{"formula": "orthorhombic Pb3OF4", "sg": "No. 44", "xc": "r²SCAN", "calculated band gap [eV]": 2.92}
{"formula": "Na2BeSnS4", "sg": "I-42m", "xc": "r²SCAN", "calculated band gap [eV]": 2.68}
{"formula": "tetragonal Cs5AgCl4", "sg": "No. 123", "xc": "r²SCAN", "calculated band gap [eV]": 1.21}
{"formula": "monoclinic LaBiO3", "sg": "No. 14", "xc": "HSE06", "calculated band gap [eV]": 3.89}
{"formula": "orthorhombic LiZn2BO4", "sg": "No. 62", "xc": "GW (G0W0 from r²SCAN)", "calculated band gap [eV]": 5.74}
{"formula": "Cr4Se3S3", "sg": "R3", "xc": "HSE06", "calculated band gap [eV]": 1.12}
{"formula": "trigonal LuGeTaO6", "sg": "No. 149", "xc": "HSE06", "calculated band gap [eV]": 5.07}
{"formula": "Ca3BC2", "sg": "P4/mmm", "xc": "r²SCAN", "calculated band gap [eV]": 0.00}
{"formula": "monoclinic Zn2Se4O9", "sg": "No. 5", "xc": "r²SCAN+rVV10", "calculated band gap [eV]": 1.77}
{"formula": "CsLiMoO4", "sg": "Cm", "xc": "r²SCAN+rVV10", "calculated band gap [eV]": 5.00, "lab value": "CsLiMoO4 (F-43m): optical gap 4.2 eV (single crystal, optical absorption edge)"}
{"formula": "Rh2IrPt4Cu2", "sg": "I4mm", "xc": "GGA-PBEsol", "calculated band gap [eV]": 0.00}
{"formula": "double perovskite LiSr2ReO6", "sg": "Fm-3m", "xc": "HSE06", "calculated band gap [eV]": 3.07}